DFT results

CHf2Sn MAX phase; PBEsol; E_form: -0.84 eV per atom
empressite (AgTe), lattice parameters and atomic positions from r2SCAN+rVV10; r²SCAN+rVV10 with independent particles and HSE06's gap, where absorption reaches 1 per μm; computed optical (excitonic) gap: 0.95 eV; vs lab value: band gap = 0.73 eV (orthorhombic)
Ti3SiC2 in P63/mmc; PBE0; net spin moment: 0.00 μB/atom
alpha-Dy2S3; vdW-DF-cx; E_form: -2.22 eV per atom
alpha-B6O; PBE+D3; volume per atom: 7.2 Å³ per atom; vs lab value: volume = 7.37 Å³/atom (diffraction)
C16 Al2Cu; vdW-DF-cx; C33: 198 GPa; C44: 25.8 GPa; C66: 49.7 GPa
Cl4OW in I4; HSEsol (remark: the highest of several in any direction); longitudinal-optical (LO) phonon frequency at the Brillouin zone center: 958 cm^-1
Ru3Sn7 in Im-3m; r²SCAN+rVV10; a: 9.361 Å; vs lab value: a = 9.351 Å (Ir3Sn7 type (D8f))
RbC8 in Fddd; BLYP; longitudinal elastic wave velocity: 8.39 km/s; transverse sound speed c_T: 5.15 km/s; Θ_D: 256 K; vs lab value: Debye temperature = 361.9 K (calorimetric, low-temperature calorimetry)
siderite (CFeO3) in R-3c; LDA; C33: 155 GPa; C44: 54.9 GPa; C66: 71.6 GPa; vs lab value: C33 = 125 GPa (by Brillouin spectroscopy), C44 = 41 GPa (by Brillouin spectroscopy), C66 = 59 GPa (give or take 3, by Brillouin spectroscopy)
CaI2 in P-3m1; r²SCAN; volume per atom: 42.7 Å³ per atom
rock salt SbY in Fm-3m; r²SCAN0; E_form: -1.52 eV per atom; vs lab value: formation enthalpy = -249.3 kJ/mol (powder, high-temperature direct synthesis calorimetry)
1T-S2Zr in P-3m1; revPBE+D3; ion-clamped dielectric constant: 10.7; vs lab value: electronic permittivity = 9.23 (in the basal plane, infrared reflectivity)
L21 Co2GeMn; optB86b-vdW; Co spin moment: 1.02 Bohr magnetons; Mn spin moment: 2.96 Bohr magnetons; vs lab value: ordered moment = 0.93 μB (for Co, XMCD), ordered moment = 3.61 μB (for Mn, spin moment, neutron scattering)
As2O5 in P212121; BEEF-vdW; a: 4.722 Å; cell length b: 8.631 Å; lattice constant c: 8.798 Å; vs lab value: a = 4.626, b = 8.45, c = 8.646 Å (diffraction, on the paper's own axes)
Ti2AlN in P63/mmc; rVV10; C33: 290 GPa; C44: 127 GPa; C66: 120 GPa
WAl4 in Cm; r²SCAN; energy required to separate the solid into free neutral atoms: 4.63 eV per atom
rock salt CsF; rev-vdW-DF2; C33: 51.8 GPa; C44: 7.1 GPa; C66: 7.1 GPa; vs lab value: C44 = 7.58 GPa (rocksalt)
alpha-Sc; PBE; Sc spin moment: 0.00 Bohr magnetons
portlandite (CaH2O2); revPBE+D3; volume per atom: 10.6 Å³ per atom; vs lab value: volume = 10.96 Å³/atom (diffraction)
zircon-type DyO4V; MS2; volume per atom: 13.2 Å³ per atom; vs lab value: volume = 13.42 Å³/atom (diffraction)
A15 Mo3Ga in Pm-3n; LAK; E_form: -0.18 eV per atom; vs lab value: formation enthalpy = -66.4 kJ/mol (powder, high-temperature direct synthesis calorimetry)
tetragonal STl in I4/mcm; vdW-DF3-opt2; a: 7.768 Å; lattice constant c: 6.892 Å; vs lab value: a = 7.77, c = 6.79 Å
CsO8Te3Y in R-3; rVV10; a: 7.429 Å; lattice constant c: 29.245 Å; vs lab value: a = 7.377, c = 28.933 Å (298 K, diffraction)